Calculated properties

PBEsol run on fluorite-type cobalt disilicide, -4.5% biaxial strain in the (001) plane (remark: without LO-TO splitting) finished: top zone-centre optical mode = 399 cm⁻¹
PBEsol run on Cu2InAlO4 (P2/m) (remark: without LO-TO splitting) finished: top zone-centre optical mode = 702 cm⁻¹
PBEsol run on tetragonal Ge (germanium) (I4/mmm) (remark: without LO-TO splitting) finished: top zone-centre optical mode = 294 cm⁻¹ [experiment: Ge (diamond cubic, Fd-3m): highest zone-centre phonon 300.5 cm⁻¹ (300 K, micro-Raman spectroscopy)]
MACE-MPA-0 (machine-learned potential) run on cubic AlAg3 (Pm-3m) (remark: without LO-TO splitting) finished: top zone-centre optical mode = 179 cm⁻¹
PBE run on tetragonal Li2SrGa2 (I4/mmm), +3% biaxial strain in the (001) plane (remark: without LO-TO splitting) finished: top zone-centre optical mode = 322 cm⁻¹
rigid-ion Morse (force field) run on tetragonal BaTiO3 (P4mm), -2% uniaxial strain along [100] (remark: doubtful; without LO-TO splitting) finished: top zone-centre optical mode = 660 cm⁻¹ [experiment: unstrained BaTiO3 (P4mm): highest zone-centre phonon 519 cm⁻¹ (polycrystal, Raman)]
PET-MAD-S 1.6 (machine-learned potential) run on trigonal LiInTe2 (lithium indium telluride) (P3m1), +2.25% biaxial strain in the (0001) plane (remark: without LO-TO splitting) finished: top zone-centre optical mode = 350 cm⁻¹
GFN1-xTB (tight binding) run on tetragonal ordered InP0.5As0.5 (P-4m2), +2% uniaxial strain along [001], other dimensions held (remark: without LO-TO splitting) finished: top zone-centre optical mode = 315 cm⁻¹
SevenNet-0 (machine-learned potential) run on L12 Ni3Ge (Pm-3m) (remark: without LO-TO splitting) finished: top zone-centre optical mode = 229 cm⁻¹
PET-OMat-S (machine-learned potential) run on hexagonal ordered Ti0.5Zr0.5C (P6_3mc) (remark: without LO-TO splitting) finished: top zone-centre optical mode = 694 cm⁻¹
LDA run on tetragonal ordered Ga0.75Al0.25 (I4/mmm) (remark: without LO-TO splitting) finished: top zone-centre optical mode = 198 cm⁻¹
r2SCAN run on hexagonal TaSi (P6_3/mmc), at 3 GPa (remark: without LO-TO splitting) finished: top zone-centre optical mode = 477 cm⁻¹